Computed values

crystal & symmetry & functional & result & expt. \\
\hline
SnCu$_{4}$P$_{10}$ & R3m, No. 160 & DFT (r2SCAN) & calculated least direct gap 1.00 eV & - \\
AuBiO$_{2}$ & C2/c, No. 15 & hybrid DFT (HSE06) & calculated least direct gap 1.67 eV & - \\
Bi$_{2}$KO$_{2}$Cl$_{3}$ & Cmcm, No. 63 & hybrid DFT (HSE06) & calculated least direct gap 3.68 eV & - \\
AgHg2AsI2 & I-42d & hybrid DFT (HSE06) & calculated least direct gap 0.92 eV & - \\
Mg6Al6As8S15 & P2/m & hybrid DFT (HSE06) & calculated least direct gap 1.49 eV & - \\
calomel (HgCl) & - & r²SCAN+rVV10 & calculated least direct gap 3.36 eV & - \\
PbCs$_{2}$P$_{2}$ & Ibam, No. 72 & DFT (r2SCAN) & calculated least direct gap 1.31 eV & - \\
spinel Cr$_{2}$HgO$_{4}$ & - & r²SCAN+U & calculated least direct gap 2.05 eV; calculated band gap with spin-orbit coupling 1.15 eV & - \\
Li2CuP & Cmcm & hybrid DFT (HSE06) & calculated least direct gap 0.91 eV & - \\
Zr$_{2}$HS$_{3}$Cl$_{3}$ & P1, No. 1 & r²SCAN+rVV10 & calculated least direct gap 2.61 eV & - \\
defect chalcopyrite Ga$_{2}$HgS$_{4}$ & I-4, No. 82 & hybrid DFT (HSE06) & calculated least direct gap 2.66 eV; calculated band gap with spin-orbit coupling 2.63 eV & smallest direct gap 2.84 eV, band gap 3.0 eV (extrapolated to 0 K, by photoluminescence excitation, on a single crystal) \\
ilmenite-type SnZnO$_{3}$ & R-3, No. 148 & DFT (r2SCAN) & calculated least direct gap 2.27 eV & optical gap 3.7 eV (at an unstated temperature, by optical absorption) \\